rhombohedral CLaLuO in R3m by SevenNet-0 (machine-learned potential) → volume 16.6 Å³/atom
cubic CaCdPd2 in Fm-3m by LDA (VWN) → density of states within about 0.2 eV of the Fermi level 0.442 states/eV per atom, mean Fermi velocity 6.904 10⁵ m/s
tetragonal O5SnW in I4mm, lattice fixed to that of TiWO5 by DFT-PBE → computed smallest direct gap 2.760 eV
trigonal LaO3Sc in P3m1, pressure: 4.5 GPa by WC → computed band gap 3.60 eV; vs measured: LaO3Sc (Pnma) at ambient pressure: band gap 6.0 eV (onset of optical conductivity)
tetragonal O2PbSeZr in P4/mmm by PW91 → volume 19.3 Å³/atom
hexagonal CrN in P-6m2, -2.4% (11-20) biaxial strain by AM05 → density of states within about 0.2 eV of the Fermi level 0.663 states/eV per atom, mean Fermi velocity 3.502 10⁵ m/s, energy relative to the unstrained cell 28.84 meV/atom, mean in-plane stress, positive in tension -25.18 GPa
trigonal C2GeMo in P3m1 by DFT (r2SCAN) → density of states within about 0.2 eV of the Fermi level 0.420 states/eV per atom
monoclinic GaInPSb in Pm, uniaxial strain ∥ [100]: -1.5% by DFT-PBEsol → volume 26.7 Å³/atom